Computed values

Experiment gives La4FeSb2Se10 (Pbcm) a = 15.596, b = 7.869, c = 13.96 Å (293 K, diffraction, on the paper's own axes). HSEsol gives La4FeSb2Se10 (Pbcm, #57) a lattice constant a of 15.466 Å, a lattice constant b of 7.838 Å and a lattice constant c of 13.811 Å.

r2SCAN0 predicts that B11 ZrAg has an energy of formation of -0.12 eV/atom.

RPBE gives CuFeS2 (I-42d) (remark: in its own antiferromagnetic order) a net moment of 0.00 μB/atom.

r2SCAN+D4 predicts that IrAs3 (Im-3) has an elastic constant C33 of 292 GPa, an elastic constant C44 of 93.1 GPa and an elastic constant C66 of 93.1 GPa.

Experiment gives Co2MnGe (Fm-3m) a formation enthalpy of -127 kJ/mol, or -0.328 eV per atom (give or take 0.031, at 298 K, by direct synthesis calorimetry). r2SCANh predicts that Heusler Co2MnGe has an energy of formation of -0.20 eV/atom.

Experiment gives BaF2 (Fm-3m) a shear modulus of 25.2 GPa (295 K, Hill average of single-crystal elastic constants), a Young's modulus of 65.6 GPa, a Poisson's ratio of 0.307 (298 K, Hill average of single-crystal elastic constants), a C11 of 90.7 GPa (293 K) and a C12 of 40 GPa. revPBE+D3 gives cubic BaF2 (Fm-3m, #225) an isotropic shear modulus of 22.9 GPa, an isotropic Young's modulus of 59.7 GPa, an isotropic Poisson's ratio of 0.306, an elastic constant C11 of 83.8 GPa, an elastic constant C12 of 35.1 GPa and an elastic constant C13 of 35.1 GPa.

As measured, Mg2Pb (Fm-3m) has a volume of 26.62 Å³/atom (diffraction). revPBE+D3 gives Mg2Pb (Fm-3m, #225) a volume of 25.7 Å³/atom.

AM05 gives CoF2 (P4_2/mnm, #136) a net moment of 1.00 μB/atom.

r2SCANh gives skutterudite CoAs3 (Im-3) (remark: without LO-TO splitting) a top optical phonon of 331 cm-1.

SCAN predicts that PbTaSe2 (P-6m2, #187) has a net moment of 0.00 μB/atom.

When CdCr2Se4 (Fd-3m) is measured, a = 10.755 Å (spinel). RPBE gives spinel CdCr2Se4 (Fd-3m) a lattice constant a of 10.992 Å.

Experimentally, SrB6 (Pm-3m) has a formation enthalpy of -50.4 kcal/mol, or -0.312 eV/atom (298 K). PBEsol gives SrB6 (Pm-3m, #221) an energy of formation of -0.45 eV/atom.

In experiments on TlInTe2 (I4/mcm), the Debye temperature is 148 K (TlSe type). r2SCANh gives TlSe-type TlInTe2 a Debye temperature of 142 K.

As measured, BaGa2Si2O8 (C2/c) has a volume of 14.66 Å³/atom (diffraction). r2SCANh gives BaGa2Si2O8 (C2/c, #15) a volume of 14.7 Å³/atom.

As measured, BN (hexagonal (h-BN), P63/mmc) has a smallest direct gap of 6.4 eV (film, 300 K, photocurrent spectroscopy). vdW-DF-cx predicts that BN (F-43m, #216) has a computed least direct gap of 8.83 eV.

When KMnF3 (Pm-3m) is measured, the volume is 14.68 Å³/atom (240 K, diffraction). BEEF-vdW predicts that cubic perovskite KMnF3 (Pm-3m, #221) has a volume of 15.9 Å³/atom.

As measured, In4Te3 (Pnnm) has a volume of 31.62 Å³/atom (diffraction). HSE06 predicts that In4Te3 (Pnnm, #58) has a volume of 33.2 Å³/atom.

AM05 predicts that Bi2Ge3O9 (P6_3/m, #176) has a bulk modulus of 39 GPa.

optB88-vdW predicts that hexagonal Laves phase ScOs2 has a spin moment of Os of 0.00 μB.

revPBE+D3 gives tetragonal scheelite BiVO4 (I41/a) an electronic permittivity of 6.99.

In experiments on EuCdGeSe4 (Ama2), the band gap is 2.25 eV. LC-ωPBE gives EuCdGeSe4 (Ama2, #40) (r2SCAN+rVV10 optimized structure) a computed band gap of 6.42 eV.

As measured, CsPbI3 (Pnma) has a formation enthalpy of -538.9 kJ/mol (solution calorimetry in DMSO). vdW-DF2 gives delta-CsPbI3 (Pnma) an energy of formation of -1.14 eV/atom.

When Bi4Ge3O12 (I-43d) is measured, a = 10.52 Å. LDA predicts that Bi4Ge3O12 (I-43d, #220) has a lattice constant a of 10.359 Å.

Experimentally, PdSe2 (Pbca) has a = 5.741, b = 5.866, c = 7.691 Å (powder, on the paper's own axes). PBE gives orthorhombic PdSe2 a lattice constant a of 5.777 Å, a lattice constant b of 5.932 Å and a lattice constant c of 8.709 Å.

Experimentally, BaZnF4 (Cmc21) has a = 4.191, b = 14.513, c = 5.836 Å (10 K, diffraction, on the paper's own axes). r²SCAN predicts that BaZnF4 (Cmc2_1, #36) has a lattice constant a of 4.212 Å, a lattice constant b of 14.500 Å and a lattice constant c of 5.822 Å.

HSE06+D3 predicts that Cs2CO3 (P2_1/c, #14) has a computed band gap of 5.22 eV.

HSE06 predicts that LiGdF4 (I41/a) has a computed least direct gap of 9.99 eV.

optB88-vdW gives BaSn5 (P6/mmm, #191) an energy of formation of -0.34 eV/atom.

Experimentally, TbN (Fm-3m) has a volume of 15.01 Å³/atom (diffraction). RPBE gives TbN (Fm-3m) a volume of 15.5 Å³/atom.

Measurements on CoPt3 (Pm-3m) find a volume of 14.06 Å³/atom (diffraction). revPBE+D3 gives CoPt3 (Pm-3m, #221) a volume of 14.0 Å³/atom.

revPBE gives Pb5Ge3O11 (P3) an energy of formation of -1.31 eV/atom.

r²SCAN gives Na2MnGe2Se6 (I4/mcm, #140) an energy of formation of -0.76 eV/atom.